Rb2In2(Te4O10)(TeO3)2 [No. 2] | r2SCAN0 | calculated E_gap 5.4 eV
Sr4V2O4(Se2O5)(SeO3)4 [No. 43] | PBE0 | calculated E_gap 5.0 eV [measured: band gap 2.66 eV (powder, UV-vis diffuse reflectance)]
cristobalite-type BPO4 [No. 82] | HSE06 | calculated E_gap 9.5 eV
BaCu2GeS4 [No. 152], structure from r2SCAN relaxation | PBE0 | calculated E_gap 3.1 eV [measured: band gap 2.49 eV (UV-vis diffuse reflectance)]
Cs2AgInCl6 double perovskite [Fm-3m], on the r2SCAN+rVV10 structure | an optimally tuned hybrid with spin-orbit coupling | calculated E_gap 4.0 eV
Ba2YInSe5 [No. 36], geometry: r2SCAN-rVV10 | G₀W₀@r2SCAN | calculated E_gap 2.6 eV [measured: band gap 2.31 eV (powder, diffuse reflectance)]
LiMgVO4 [Cmcm] | B3LYP | calculated E_gap 5.4 eV [measured: band gap 3.43 eV (powder, UV-Vis diffuse reflectance)]
BIBO (BiB3O6) | HSE06+D3 | calculated E_gap 5.3 eV [measured: band gap 4.55 eV (single crystal)]